Simulation summary

According to MS1, ordered Sn₀.₅Ge₀.₅O (P4mm) (-1.5% biaxial strain parallel to (001)) has a calculated band gap of 0.8 eV. According to hybrid DFT (HSE06), α-lithia ([001], [110] shear strain component = +6.75%) has a calculated band gap of 6.6 eV. Experiment gives unstrained Li2O (Fm-3m) a band gap of 8.0 eV. According to hybrid DFT (HSE06), ordered Al₁.₅Ga₀.₅SSe₂ (Cm) has a calculated band gap of 3.0 eV. According to hybrid DFT (HSE06), MgPbF6 (R-3) has a calculated band gap of 4.1 eV. According to DFT-PBEsol, Hf4GeC2P (P-6m2) has a calculated band gap of 0.0 eV. According to hybrid DFT (HSE06), Pb6Se5Te (C2/m) has a calculated band gap of 0.8 eV. According to DFT-PBEsol, LaIn4AgS8 (R3m) (remark: doubtful: the gap is so narrow that the bands may be crossed or inverted) has a calculated band gap of 0.1 eV. At the hybrid DFT (HSE06) level, CdGa₄Bi₄Te (R3m) shows a calculated band gap of 0.0 eV. At the hybrid DFT (HSE06) level, Ca2Co2BSi (Immm) (-3% biaxial strain in the (100) plane, other dimensions held) shows a calculated band gap of 0.0 eV. At the hybrid DFT (HSE06) level, Sn₂Ge₉C (P3m1) shows a calculated band gap of 0.0 eV. According to hybrid DFT (HSE06), MoTiSi₃C₅ (P3m1) has a calculated band gap of 0.0 eV. At the DFT-PBEsol level, Na₃PO₄ (tribasic sodium phosphate) (I4̄2m) shows a calculated band gap of 3.9 eV. At the TPSS level, CsCd₄P₃ (P4/mmm) shows a calculated band gap of 0.6 eV. At the hybrid DFT (HSE06) level, Cs₂LiCdF₆ (I4/mmm) (remark: doubtful: it relaxed to a cell whose proportions differ from the given one's by over 8%) shows a calculated band gap of 0.0 eV. According to HISS, MnHgCl₂ (C2/m) has a calculated band gap of 2.6 eV. At the hybrid DFT (HSE06) level, Sr₆SnS₈ (Fm3̄m) (lattice fixed to that of Ca₆SnS₈) shows a calculated band gap of 2.0 eV. According to MGGAC, ordered Mg₀.₅Zn₀.₅Se (R3m) has a calculated band gap of 3.1 eV. At the HSE12 level, RuCoAl (Cmcm) (+0.8% biaxial strain in the (001) plane) shows a calculated band gap of 0.0 eV. At the r²SCAN+SOC level, TiAl3-type TaPd₃ shows a calculated band gap of 0.0 eV. According to hybrid DFT (HSE06), LaInSiSn (Pmmm) (lattice fixed to that of LaInGaSn) has a calculated band gap of 0.0 eV. At the HISS level, ordered In₀.₆Al₀.₄P₀.₄Sb₀.₆ (R3m) shows a calculated band gap of 0.4 eV. At the GW (G₀W₀@r²SCAN) level, ZrS₂ (zirconium(IV) sulfide) (R3̄m) (+1.5% biaxial strain parallel to (0001)) shows a calculated band gap of 1.8 eV. As measured, unstrained ZrS2 (phase not stated) has a band gap of 1.68 eV (single crystal, 298 K, indirect, E perpendicular to c, optical transmission). At the BEEF-vdW level, CaAg₅Ga (I4̄m2) shows a calculated band gap of 0.0 eV. At the hybrid DFT (HSE06) level, Pd3Si (C2/m) shows a calculated band gap of 0.0 eV.